DFT results

trigonal Pb$_{3}$S$_{2}$Se (P$\bar{3}$m1) by rMGGAC => calculated VBM–CBM gap 0.60 eV
tetragonal ordered CdS$_{0.8}$Te$_{0.2}$ (I$\bar{4}$m2) by PET-OMAD-S (machine-learned potential) => cell volume per atom 26.4 Å3/atom
hexagonal Ti$_{6}$Zn$_{2}$As (P$\bar{6}$2m) by PET-OMAD-S (machine-learned potential) => cell volume per atom 15.8 Å3/atom
Ta2W3CN4 (P-6m2), on the lattice of Ta2Nb3CN4 by DFT (PBEsol) => average nearest-neighbor distance 2.198 Å, W-site bond length averaged over the 6 nearest neighbours 2.195 Å
monoclinic In$_{4}$HgSeTe$_{2}$ (P2/m), at 4 GPa by r2SCAN meta-GGA => cell volume per atom 26.2 Å3/atom
monoclinic CuAl$_{2}$Se$_{3}$I (Cm), at 4 GPa by DFT (PBEsol) => cell volume per atom 22.8 Å3/atom
orthorhombic Ga$_{5}$AlP$_{4}$Sb$_{2}$ (Pmm2) by PET-OMat-S (machine-learned potential) => B$_{0}$ 62 GPa
fluorite-type PtAl2 (Fm-3m) by DFT (PBEsol) (remark: without LO-TO splitting) => highest-frequency Γ mode without LO–TO splitting 298 cm^-1
Cr3Si-type Mo$_{3}$Sn by DFT (PBEsol) => enthalpy of formation 0.01 eV per atom
Cd2AsI (I-42d, tetragonal), in the Cd2AsBr lattice by HISS => frequency of the lowest Γ-point optical mode (negative values denote imaginary frequencies) 23.62 cm^-1
orthorhombic CdSiPSb (I2$_{1}$2$_{1}$2$_{1}$) by DFT (PBEsol) => frequency of the lowest Γ-point optical mode (negative values denote imaginary frequencies) 43.03 cm^-1
rhombohedral Sc$_{2}$SnAs (R$\bar{3}$m) by r2SCAN meta-GGA => electronic density of states near the Fermi level (within about 0.2 eV) 0.343 states/eV per atom, mean Fermi velocity ⟨v$_{F}$⟩ 5.403 10⁵ m/s
trigonal Al$_{4}$B$_{2}$As$_{3}$Sb$_{3}$ (P3m1) by r2SCAN meta-GGA (remark: doubtful: two programs disagree under PBEsol) => unit-cell parameter c 19.95 Å
orthorhombic lanthanum aluminium oxide (Imma) by DFT-LDA (remark: doubtful: it includes the strain energy of another functional's geometry) => enthalpy of formation -3.78 eV per atom [expt.: La2Al2O6 (R-3c): formation enthalpy -3588 kJ/mol (298 K)]
hexagonal ScV$_{2}$B$_{6}$ (P6/mmm) by r2SCAN meta-GGA => bulk resistivity at room temperature 11.1 micro-ohm cm
tetragonal CaRu$_{2}$Al$_{3}$ (P4/mmm) by DFT (PBEsol) => cell volume per atom 16.2 Å3/atom
monoclinic CdHg$_{5}$Se$_{2}$Te$_{4}$ (C2) by PBE0 (remark: doubtful: it includes the strain energy of another functional's geometry) => enthalpy of mixing ΔH$_{mix}$ from the I$\bar{4}$m2 end members Hg$_{3}$SeTe$_{2}$ and Cd$_{3}$SeTe$_{2}$ 2.136 meV/atom
trigonal LiTlHfF$_{6}$ (P312) by r2SCAN meta-GGA => hole effective mass (harmonic mean over directions) 1.415 m0
cubic Cu$_{3}$AsS$_{4}$ (P$\bar{4}$3m), uniaxially strained by +2% along [110] by HSE06 hybrid DFT => cell volume per atom 18.6 Å3/atom [expt.: unstrained Cu3AsS4 (Pmn21): volume 18.46 Å³/atom (diffraction)]
TaV2SiC4 (P3m1), +2% biaxial strain in the (10-10) plane, other dimensions held by PET-OMat-S (machine-learned potential) => frequency of the lowest Γ-point optical mode (negative values denote imaginary frequencies) 68.39 cm^-1
spinel dimagnesium silicate by r2SCAN meta-GGA => lattice parameter a 8.052 Å, crystal density 3.580 g/cc, average nearest-neighbor distance 1.778 Å, minimum first-shell distance around Si 1.665 Å, longest center-to-vertex distance in the Si coordination polyhedron 1.665 Å [expt.: a = 8.071 Å (ringwoodite), density 3.548 g/cm³ (γ-spinel)]
rutile plumbic oxide by r2SCAN meta-GGA => frequency of the lowest Γ-point optical mode (negative values denote imaginary frequencies) 45.51 cm^-1
AlBNP (Pmm2), -2.4% uniaxial strain along [001] by OFR2 => electronic density of states near the Fermi level (within about 0.2 eV) 0.155 states/eV per atom, mean Fermi velocity ⟨v$_{F}$⟩ 8.826 10⁵ m/s, E(ε) − E(0) 4.138 meV/atom, uniaxial tensile stress (negative in compression) -4.353 GPa
monoclinic diyttrium triselenide (C2/m) by r2SCAN meta-GGA (remark: doubtful) => CBM effective mass 0.41 m0